Computed values

crystal; space group; system; method; remark; result; experiment
V8O15; P-1; -; r²SCAN, quasi-harmonic to first order; -; "mean linear thermal expansion at 300 K by r2SCAN 7.1 10⁻⁶/K; mean linear thermal expansion from 300 to 1000 K by r2SCAN 8.2 10⁻⁶/K; mean Grüneisen parameter at 300 K by r2SCAN 1.34; thermal pressure coefficient at 300 K by r2SCAN 4.35 MPa/K"; -
ordered In0.5Al0.5N; Pna21; -; DFT-HSE06; -; "lattice thermal conductivity along a at 300 K by the Boltzmann equation in HSE06 52.62 W/(m K); lattice thermal conductivity along b at 300 K by the Boltzmann equation in HSE06 56.39 W/(m K); lattice thermal conductivity along c at 300 K by the Boltzmann equation in HSE06 55.63 W/(m K); free path beyond which half of the heat is carried at 300 K by the Boltzmann equation in HSE06 596.0 nm; mean lattice thermal conductivity with one isotope of each element at 300 K by the Boltzmann equation in HSE06 55.15 W/(m K); share of the heat-carrying phonons' scattering that is by four-phonon collisions at 300 K by the Boltzmann equation in HSE06 2.8 %"; -
Mn2Co4NiSiB2; P4/mbm; -; DFT-PBEsol; -; "phonon-limited resistivity at 300 K along the best direction 18.67 μΩ cm; mean spin polarisation of a current that phonons alone scatter 70 %; size of the mean spin polarisation of a current that phonons alone scatter 70 %; largest spin polarisation along any direction of a current that phonons alone scatter 83 %"; -
HfZrCu2Ga2; P-6m2; -; linear response in r²SCAN; -; electron-phonon coupling λ in r2SCAN 0.17; -
LaIrPdGe2; P4/nmm; -; DFT-r2SCAN; -; net moment 0.00 μB per atom; -
NbSe2Br2; P-1; -; r²SCAN's bands fitted to HSE06's (with spin-orbit coupling); -; band gap of the bands used, in HSE06 with spin-orbit coupling 1.84 eV; -
Sc5Si6; Cmmm; -; r²SCAN+rVV10; -; bulk modulus 108 GPa; -
CdBe4Te5; I-4m2; -; strained cells' stresses (r²SCAN+rVV10); -; longitudinal modulus, as AMSET was given it 100 GPa; -
Cu2ZnSiTe4; I-4; -; HSE06 with spin-orbit coupling; -; "band gap with spin-orbit coupling in HSE06 1.05 eV; split-off energy of the valence edge in HSE06 0.748 eV; spin splitting at the valence edge in HSE06 0.000 meV; linear coefficient of the valence edge's spin splitting in HSE06 0.08 eV Å; share of Rashba's pattern in the valence edge's spins in HSE06 0.00 %; share of the valence edge's spins on one axis in HSE06 51 %"; Cu2ZnSiTe4 (tetragonal, I-42m): band gap = 1.47 eV
AgVOF4; P21/c; -; HSE06+D3; -; volume 13.4 Å³ per atom; -
4H-SiC; -; -; DFT-r2SCAN; -; "density 3.23 g/cm³; energy above competing phases -296 meV/atom"; density = 3.22 g/cm³ (4H, 298 K, from lattice parameters)
RbCrV2O7; P2/c; (100)-oriented surface; r²SCAN+U; may be polar; surface energy 1.05 J/m²; -
hexagonal Mn5Si3; -; -; DFT-r2SCAN; -; "largest atomic moment 3.26 μB; magnetisation 1.62 T; size of the spin polarisation at Fermi level 8 %; lead of parallel spins over the best other order 89 meV per magnetic atom"; ordered moment = 2.3 μB (for Mn, the largest of the sites' moments)
Zr2TiN2; Immm; -; DFT-r2SCAN; -; bulk modulus 195 GPa; -
Tc2Si; Pnma; -; DFT-r2SCAN; -; "highest zone-centre line's slope with pressure 2.63 cm⁻¹ per GPa; highest zone-centre line's Grüneisen parameter 1.47; highest Raman-active line's slope with pressure 2.63 cm⁻¹ per GPa; least Grüneisen parameter of a zone-centre line above 50 cm⁻¹ -1.14; bulk modulus under hydrostatic pressure 238 GPa; highest vibration at Γ, without the longitudinal shift 426 cm⁻¹"; -
Ti2Ta2C3; C2/m; -; DFT-r2SCAN; -; energy of formation -0.87 eV per atom; -